Simulation summary

| formula | symmetry | system | measured | functional | remark | result |
|---|---|---|---|---|---|---|
| ZrTi4C5 | I4/m, tetragonal | keeping the TaTi4C5 lattice | - | PBEsol | - | electronic density of states near the Fermi level (within about 0.2 eV) 0.145 states/eV per atom |
| Mn3Mg2STe4 | R3m, rhombohedral | - | - | PBEsol | not the ground state | wavenumber of the lowest-lying optical phonon at the Brillouin zone centre (negative if imaginary) 21.72 cm^-1 |
| PtAgCu2 | I4/mmm, tetragonal | - | - | MVS | - | electronic density of states near the Fermi level (within about 0.2 eV) 0.244 states/eV per atom; mean carrier speed at the Fermi energy 9.847 10⁵ m/s |
| LaV2Si2C | P4/mmm, tetragonal | - | - | LDA | - | volume 14.7 Å^3/atom |
| molybdenum diphosphide | C2/m, monoclinic | under an applied pressure of 12 GPa | - | SevenNet-l3i5 (machine-learned potential) | - | volume 13.9 Å^3/atom |
| Ni2Al3 | P63/mmc, hexagonal | keeping the Ni2Si3 lattice | - | r²SCAN | - | ⟨dNN⟩ 2.297 Å; mean radius of the first coordination shell around the aluminum site 2.427 Å |
| Hf3VC4 | Pm-3m | - | - | PBEsol+DMFT | - | largest local d moment surviving at long times in the paramagnet 0.188 μ_B; largest unscreened (instantaneous) d-shell local moment 1.758 μ_B; quasi-particle mass in units of the bare band mass 1.111 |
| Sn6SiO8 | F-43m, cubic | - | - | PBEsol | - | wavenumber of the lowest-lying optical phonon at the Brillouin zone centre (negative if imaginary) -55.16 cm^-1 |
| Sc2RuSn | P4/mmm, tetragonal | - | - | r²SCAN | - | electronic density of states near the Fermi level (within about 0.2 eV) 0.319 states/eV per atom; mean carrier speed at the Fermi energy 5.093 10⁵ m/s; intraband plasma frequency ωp (isotropic average) 4.001 eV; ħω_p,ab 3.847 eV; ħω_p,c 4.293 eV; ⟨ρλ⟩ (orientational average) 21.90 10⁻¹⁶ Ω m² |
| Na4BaSb2 | R-3m | - | - | PET-OMat-S+D3(BJ) (machine-learned potential) | - | Voigt–Reuss–Hill shear modulus 16.29 GPa; VRH-averaged elastic modulus E 40.10 GPa; elastic stiffness constant C11 55.19 GPa; elastic stiffness constant C12 14.65 GPa; elastic stiffness constant C13 11.97 GPa; elastic stiffness constant C33 39.25 GPa |
| KCdP | P63/mmc, hexagonal | - | - | PBEsol | - | Debye temperature from elastic constants 266.3 K |
| CaPt3B | P-6m2, hexagonal | - | - | WC+SOC | - | electronic density of states near the Fermi level (within about 0.2 eV) 0.173 states/eV per atom |
| CrSi2-type tantalum digermanide | - | under an applied pressure of 15 GPa | TaGe2 (C40, P6222) at ambient pressure: band gap 0 eV (a metal, no gap) | HSE12s | - | calculated bandgap energy 0.00 eV |
| Au2CdSiS3Te | Cm | - | - | HSE06 | - | mean nearest-neighbour (NN) distance of sulfur for a coordination number of 3 2.354 Å |
| KIrS2 | P-3m1, trigonal | - | - | PBEsol | - | volume 19.9 Å^3/atom |
| Sn2Mo2SSe7 | P3m1, trigonal | - | - | rev-vdW-DF2 | - | electronic density of states near the Fermi level (within about 0.4 eV) 0.291 states/eV per atom |
| copper cadmium germanium sulfide | I-42m, tetragonal | - | - | rSCAN | doubtful: it includes the strain energy of another functional's geometry | ΔHf -0.54 eV per atom |
| Mo6GaGe | Pm-3, cubic | - | - | SCAN | - | ΔHf -0.20 eV per atom |
| WPd3 | I4/mmm, tetragonal | - | - | r²SCAN | without LO-TO splitting | highest Γ-point phonon frequency 227 cm^-1 |
| Pt2CdGa | P4/mmm | - | - | r²SCAN | - | electronic density of states near the Fermi level (within about 0.2 eV) 0.287 states/eV per atom; Voigt–Reuss–Hill shear modulus 42.72 GPa; VRH-averaged elastic modulus E 118.4 GPa; elastic stiffness constant C11 229.8 GPa; elastic stiffness constant C12 124.6 GPa; elastic stiffness constant C13 156.3 GPa |
| Y2AlInO6 | P21/c, monoclinic | keeping the Sc2AlInO6 lattice | - | r²SCAN | - | static relative permittivity 14.4 |
| BaCo2B2 | I4/mmm | - | - | PBEsol | - | elastic stiffness constant C33 153.1 GPa; elastic stiffness constant C44 35.43 GPa; intraband plasma frequency ωp (isotropic average) 3.158 eV; ħω_p,ab 3.362 eV; ħω_p,c 2.702 eV; ⟨ρλ⟩ (orientational average) 20.19 10⁻¹⁶ Ω m² |
| CaCoF6 | R-3m, rhombohedral | keeping the BaCoF6 lattice | - | HSE06 | without LO-TO splitting | highest Γ-point phonon frequency 554 cm^-1 |
| chalcopyrite CuBS2 | - | uniaxial [110] strain of +1% | - | r²SCAN | - | wavenumber of the lowest-lying optical phonon at the Brillouin zone centre (negative if imaginary) 100.6 cm^-1; ε∞ (isotropic average) 7.761; long-wavelength refractive index n∞ averaged over polarisation directions 2.786 |
| Bi2Te3-type diindium tritelluride | - | uniaxial [0001] strain of -1.2% | unstrained In2Te3 (F-43m): band gap 1.0 eV (298 K) | HSE06+D3(BJ) | - | calculated bandgap energy 0.00 eV |
| vanadium diboride | R-3m, rhombohedral | - | - | LDA (VWN) | - | electronic density of states near the Fermi level (within about 0.2 eV) 0.198 states/eV per atom |
| Mg2HfO4 | Imma | - | - | PBEsol | without LO-TO splitting | highest Γ-point phonon frequency 670 cm^-1 |
| Sr2TiSnO6 | C2/m | - | - | SOGGA | - | volume 12.5 Å^3/atom |
| Ta4Pd5Au | Cmmm, orthorhombic | - | - | PBEsol | - | electronic density of states near the Fermi level (within about 0.2 eV) 0.601 states/eV per atom; Voigt–Reuss–Hill shear modulus 83.16 GPa; VRH-averaged elastic modulus E 220.9 GPa; Poisson's ratio (Hill) 0.328; longitudinal wave velocity of the polycrystalline aggregate 4.614 km/s; polycrystalline shear wave velocity 2.332 km/s |
| MnAgZnIn | P4mm, tetragonal | under uniaxial strain of -2.25% in the [110] direction, other dimensions fixed | - | HSE06 | doubtful: it relaxed to a cell whose proportions differ from the given one's by over 8% | calculated bandgap energy 0.00 eV |
| Cs2MgI2Cl2 | I4/mmm, tetragonal | uniaxial [100] strain of -1.5% | - | PBEsol | - | calculated bandgap energy 3.39 eV |
| GaTaO4 | Cmmm | +3% uniaxial strain along [100] | unstrained GaTaO4 (P2/c): band gap 4.61 eV (powder, diffuse reflectance) | GW (G0W0 from PBE) | - | calculated bandgap energy 3.31 eV |